{"compound": "CaMg3Nb2N6", "space_group": "P1", "method": "SevenNet-0 (machine-learned potential)", "volume [Å³ per atom]": 13.4}
{"compound": "TaW4Ir5", "space_group": "P4/mmm", "system": "(110) surface, 7.8 Å film", "method": "PBEsol", "calculated band gap [eV]": 0.00}
{"compound": "Ru2IrCuAl4", "space_group": "P4/mmm", "system": "Cu_Ru^0 defect (site 2 of 2), 32-atom cell", "method": "HSE06", "density of states within about 0.4 eV of the Fermi level [states/eV per atom]": 0.244}
{"compound": "Ge3Si3N8", "space_group": "P3", "system": "V_N^0 defect (site 6 of 8), 28-atom cell", "method": "r2SCANh", "calculated gap between filled and empty levels [eV]": 0.000}
{"compound": "Rb2MnHgCl6", "space_group": "R-3", "method": "r2SCAN", "remark": "not the ground state", "electron effective mass [electron masses]": 0.34}
{"compound": "SnSiO4", "space_group": "I41md", "method": "PBEsol", "formation energy [eV per atom]": -2.17}
{"compound": "Mg3TiRh4", "space_group": "R-3m", "system": "(11-20) face, 10.9 Å film", "method": "BEEF-vdW", "density of states within about 0.2 eV of the Fermi level [states/eV per atom]": 0.485}
{"compound": "Cs2Lu2Bi2S", "space_group": "I4/mmm", "system": "V_Cs^0 defect, 35-atom cell, from the pure elements", "method": "PBEsol", "formation energy [eV]": 1.66}
{"compound": "Ag2HgGeSe3Te", "space_group": "Cm", "system": "(010) surface, 4.2 Å film", "method": "r2SCAN", "ionization energy [eV]": 5.81}
{"compound": "rock-salt YP", "space_group": "Fm-3m", "measured": "a = 5.661 Å (X-ray diffraction)", "method": "r2SCAN", "lattice constant a [Å]": 5.681}
{"compound": "Pt8Al2Si", "space_group": "P-1", "method": "PBEsol", "density of states within about 0.4 eV of the Fermi level [states/eV per atom]": 0.437}
{"compound": "LaY5Sb4As2", "space_group": "P1", "method": "PET-OMAD-S (machine-learned potential)", "volume [Å³ per atom]": 27.8}
{"compound": "Pd20Ag3Au", "space_group": "I4/mmm", "method": "PBEsol", "formation energy [eV per atom]": -0.01}
{"compound": "PdCu4Zn5", "space_group": "P4/mmm", "method": "r2SCAN+D3(BJ)", "density of states within about 0.2 eV of the Fermi level [states/eV per atom]": 0.278}
{"compound": "BaSrCa2Bi2S", "space_group": "Fmm2", "method": "PBE0", "calculated band gap [eV]": 1.80}
{"compound": "β-WB", "space_group": "Cmcm", "system": "Ti substituting for W, 1 in 14", "method": "HSE06", "density of states within about 0.4 eV of the Fermi level [states/eV per atom]": 0.300}
{"compound": "Co3Si2", "space_group": "P-3m1", "system": "(0001) surface, 9.3 Å film", "method": "HSE06", "density of states within about 0.2 eV of the Fermi level [states/eV per atom]": 0.401}
{"compound": "La8AuZn2", "space_group": "C2/m", "system": "(010) face, 7.8 Å film", "method": "HSE06", "calculated band gap [eV]": 0.00}
{"compound": "Pb7Se2Te5", "space_group": "P-1", "system": "Sn_Pb defect (site 1 of 4), 1 in 14", "method": "r2SCAN+SOC", "remark": "doubtful: it includes the strain energy of another functional's geometry", "substitution energy [eV]": 0.33}
{"compound": "AgAu3Al2", "space_group": "Amm2", "method": "MACE-MPA-0 (machine-learned potential)", "volume [Å³ per atom]": 16.9}
{"compound": "Ba3SiO5", "space_group": "I4/mcm", "system": "Re_Si defect, 1 in 4", "method": "PBEsol", "substitution energy [eV]": 6.67}
{"compound": "Ba2V3O9", "space_group": "P21", "system": "Cr_V defect (site 3 of 3), 1 in 6", "method": "r2SCAN0", "calculated widest gap near the Fermi level [eV]": 3.670, "calculated gap between filled and empty levels [eV]": 3.670, "net spin moment of the cell [μB]": 3, "largest spin moment on one atom [μB]": 2.859}
{"compound": "TaPt6Ga", "space_group": "P4/mmm", "system": "neutral Ta vacancy, 32-atom cell, from the pure elements", "method": "PBEsol", "formation energy [eV]": 3.19}
{"compound": "Fe3GaAl2", "space_group": "P4/mmm", "method": "HSE06", "density of states within about 0.2 eV of the Fermi level [states/eV per atom]": 0.312, "spin polarisation near the Fermi level [%]": -35.57, "largest spin moment on one atom [μB]": 2.502}